With PBEsol, we obtain for SnZnSSe in R3m, No. 160 a formation enthalpy of -0.44 eV atom⁻¹.
Calculations on ZrMoCo6 in Pmm2, No. 25 with SevenNet-l3i5 (machine-learned potential) (remark: without LO-TO splitting) yield a highest phonon wavenumber at q = 0 (without LO–TO splitting) of 263 cm^-1.
Calculations on La2Mn2SnO9 in C2/m with r2SCAN yield a calculated band gap on the k-point mesh, which may exceed the true gap (0 if below 0.1 eV) of 1.41 eV.
With PBE, we obtain for tausonite (strontium titanium oxide) (uniaxial strain ε = -2.4% along [110]) an E(ε) − E(0) of 6.306 meV/atom and an applied uniaxial stress (σ > 0 for tension) of -6.826 GPa.
With PBEsol, we obtain for WSiC2 in P3m1, No. 156 (uniaxial strain ε = -0.5% along [11-20]) a DOS within ~0.4 eV of EF of 0.331 states/eV per atom, an E(ε) − E(0) of 0.323 meV/atom and an applied uniaxial stress (σ > 0 for tension) of -1.813 GPa.
Calculations on Be2ZnCl6 in C222, No. 21 with r2SCAN yield a cell volume per atom of 28.0 Å³/atom.
Calculations on awaruite (FeNi3) ((001)-plane biaxial strain: -1%) with CHGNet 0.3.0 (machine-learned potential) yield a cell volume per atom of 10.9 Å³/atom. Measurements on unstrained FeNi3 (Pm-3m) find a volume of 11.14 Å³/atom (diffraction).
With PET-OMat-S (machine-learned potential), we obtain for Cu2MnGaTe4 in I-4, No. 82 ((001)-plane biaxial strain: -0.8%) an E(ε) − E(0) of 0.467 meV/atom and an average in-plane stress (σxx + σyy)/2 (tensile > 0) of -0.331 GPa.
Calculations on ordered In0.25Ga0.75Se in Cm, No. 8 with rev-vdW-DF2 yield a cell volume per atom of 26.2 Å³/atom.
Calculations on NaBa2Ta3O10 in P4/mmm, No. 123 with B3LYP yield a calculated direct gap Eg,dir of 4.205 eV.
With LDA, we obtain for copper(I) gallium oxide in P3m1, No. 156 a DOS within ~0.2 eV of EF of 0.448 states/eV per atom, a mean magnitude of the group velocity on the Fermi surface of 1.365 10⁵ m/s and a maximum local spin moment of 0.035 Bohr magnetons.
Calculations on manganese(II) telluride in Fm-3m, No. 225 with CHGNet 0.3.0 (machine-learned potential) yield a B0 of 32 GPa. In experiments on MnTe (P63/mmc), the bulk modulus is 54 GPa.
Calculations on ordered Si0.5Ge0.5 in P1, No. 1 with SevenNet-0 (machine-learned potential) (remark: doubtful; without LO-TO splitting) yield a highest phonon wavenumber at q = 0 (without LO–TO splitting) of 356 cm^-1. In the lab, Si0.5Ge0.5 (diamond-type random alloy, Fd-3m) shows a highest zone-centre phonon of 490 cm⁻¹ (film, 300 K, Raman scattering).
Calculations on Co3NiSi8 in Cmmm (-1% uniaxial strain along [010]) with PBEsol yield a lattice constant a of 7.547 Å, a length of lattice vector b of 10.55 Å, a unit-cell parameter c of 3.778 Å, a density ρ of 5.083 g cm⁻³, an average distance from each atom to its closest neighbor of 2.292 Å and a shortest Co–neighbor distance in the first coordination shell of 2.287 Å.
Calculations on Ru2Co4NiPt in P2/m, No. 10 ((010)-plane biaxial strain: +3%) with LDA yield a net magnetization of 0.90 μB per atom.
With LDA, we obtain for a 2D sheet of ReSSe a DOS within ~0.2 eV of EF of 0.546 states/eV per atom.